Zr2Be2Hg [Cmmm, No. 65], spin-orbit: if heavy / the Boltzmann equation for a metal (r²SCAN, scaled by Ziman's formula, with PBEsol's spin-orbit correction) / r2SCAN Ziman electron-phonon resistivity at 77 K, SOC-corrected where applicable 5.65 μΩ cm
MgBe2As2 [P-3m1] / Boltzmann equation in r²SCAN / proportion of κ_L due to wave-like phonon tunnelling at 300 K (Boltzmann equation, r2SCAN) 1.44 % / max/min LTC anisotropy at 300 K (DFT-r2SCAN + BTE) 1.62 / lattice contribution to the thermal conductivity along the least conducting axis at 300 K, calculated by solving the BTE with the r²SCAN functional 8.27 W/mK / r2SCAN BTE mode-averaged phonon linewidth normalized by frequency at 300 K 1.23 % / lattice thermal conductivity (κ_xx + κ_yy + κ_zz)/3 at 300 K (r2SCAN, BTE) 11.68 W/mK / r²SCAN κ_l,avg at T = 300 K and grain size d = 20 nm 5.37 W/mK
Sc2Fe3Al [R-3m, No. 166], (0001) surface plane / r2SCAN / work function Φ 3.43 eV
Li2CuW2O8 [P-1, No. 2] / r²SCAN+U / highest Γ-point phonon frequency without LO–TO splitting 903 cm⁻¹ / fraction of the total IR intensity in the strongest line 25 % / I_IR of the most intense line 2942 km/mol per formula unit / volume-normalized sum of all IR mode intensities 86.26 km/mol per Å³ / frequency of the most intense IR-active mode 554 cm⁻¹ [measured: highest zone-centre phonon = 908 cm⁻¹ (powder, infrared absorption)]